Calculated properties

Calculations on Ge5Si [I-4m2, no. 119] with MACE-MPA-0 (machine-learned potential) yield a volume of 22.7 Å³/atom.
With rVV10, we obtain for Pb4C3Ge [P3m1, no. 156] a volume of 22.8 Å³/atom.
Calculations on Al2InAs3 [P3m1, no. 156] with GW (G0W0@LDA) yield a theoretical direct band gap of 0.922 eV.
Calculations on GeSc4Te7 [P-3m1, no. 164] with LAK yield an average electron effective mass of 0.66 m0.
With PBEsol, we obtain for WMo3N4 [P2/m] (+2.4% biaxial strain in the (010) plane, other dimensions held) a density of states within about 0.2 eV of the Fermi energy of 0.495 states/eV per atom, a strain energy of 32.33 meV atom⁻¹ and an average in-plane normal stress (+ tensile, − compressive) of 20.64 GPa.
With MACE-MPA-0 (machine-learned potential), we obtain for Al3NiRhRu [P4mm, no. 99] a lowest zone-center optical phonon frequency (negative if imaginary) of 110.4 cm⁻¹.
Calculations on copper(II) selenide (CuSe) [P4/nmm, no. 129] with r²SCAN+rVV10 yield a volume of 18.9 Å³/atom. Experimentally, CuSe (P63/mmc) has a volume of 19.31 Å³/atom (diffraction).
Calculations on Rh2O3 [R-3c] with r2SCAN yield a theoretical direct band gap of 1.210 eV. When Rh2O3 (III, Pbca) is measured, the band gap is 1.2 eV.
With PBE, we obtain for Zn2Mg [C2/c, no. 15] (remark: doubtful: it includes the strain energy of another functional's geometry) an enthalpy of formation of -0.01 eV/atom. In experiments on Zn2Mg (P63/mmc), the formation enthalpy is -32.7 kJ/mol (298 K, tin solution calorimetry).
Calculations on a nanosheet of titanium diselenide (TiSe2) with PBEsol yield a unit-cell parameter a of 3.463 angstrom, an average distance from each atom to its closest neighbor of 2.532 angstrom and a vertical distance between the top and bottom atoms of 3.109 angstrom.
Calculations on Y3GaN4 [P-43m, no. 215] with r²SCANh yield a theoretical direct band gap of 1.456 eV.
Calculations on Hg2SnCdSe4 [Pmmm, no. 47] ((001) biaxial strain, ε = -1.5%) with vdW-DF-cx yield a theoretical bandgap energy of 0.00 eV.
Calculations on Sn2MoS6 [C2/m, no. 12] (ε = +2% along [100], all other strain components zero) with rev-vdW-DF2 yield an average distance from each atom to its closest neighbor of 2.492 angstrom, a shortest Sn–neighbor distance in the first coordination shell of 2.563 angstrom and a distance from tin to the furthest atom in its first coordination sphere of 2.661 angstrom.
Calculations on AlGa2As3 [P3m1, no. 156] ((10-10) biaxial strain, ε = -0.8%) with PBE yield a unit-cell edge length c of 9.888 angstrom, a crystallographic density Dx of 4.591 g cm⁻³, an average distance from each atom to its closest neighbor of 2.477 angstrom, a shortest Ga–neighbor distance in the first coordination shell of 2.480 angstrom, a distance from gallium to the furthest atom in its first coordination sphere of 2.494 angstrom and an εzz (z normal to the (10-10) plane) of 0.484 %.
Calculations on Au4NF [P-43m] (at 10 GPa) with PET-MAD-S 1.6 (machine-learned potential) yield a volume of 17.0 Å³/atom.
With PBEsol, we obtain for Cu2Al2Se3Te [C2] (+1.6% uniaxial strain along [100]) a theoretical direct band gap of 0.895 eV.